Simulation summary

ordered Hf0.75Zr0.25N [Pm-3m, cubic]
functional: r2SCAN
volume: 11.7 Å³ per atom

hexagonal diamond Si [P63/mmc], +3% biaxial strain in the (0001) plane
functional: PBEsol
volume: 21.0 Å³ per atom
measured: unstrained Si (Fd-3m): volume 20.02 Å³/atom (298 K, diffraction)

L12 Pt3Sn [Pm-3m]
functional: SCAN
volume: 15.8 Å³ per atom
measured: volume 16.00 Å³/atom (diffraction)

YAlN2 (yttrium aluminum nitride) [P3m1, trigonal], -1.5% biaxial strain in the (0001) plane
functional: PBEsol
volume: 13.9 Å³ per atom